DFT results

Compound & Symmetry & System & Functional & Result & experiment \\
\hline
monoclinic NaBiTi$_{2}$O$_{6}$ (sodium bismuth titanate) & #12 & - & DFT-PBEsol & shortest distance from Bi to another atom 2.301 Å & - \\
SnO2 & P3221 & - & PBE+U & volume 18.3 Å³ per atom & SnO2 (P42/mnm): volume = 11.92 Å³/atom (diffraction) \\
orthorhombic Ni$_{2}$ZnO$_{4}$ & #74 & -0.75% strain applied along the [100] axis & DFT-PBEsol & longest distance from O to its first shell of neighbours 1.989 Å; mean transverse strain 0.260 % & - \\
rhombohedral ScCrO$_{3}$ (scandium chromite) & #161 & spins antiparallel between neighbouring (0001) planes & PBE+U & net moment 0.00 μB per atom & - \\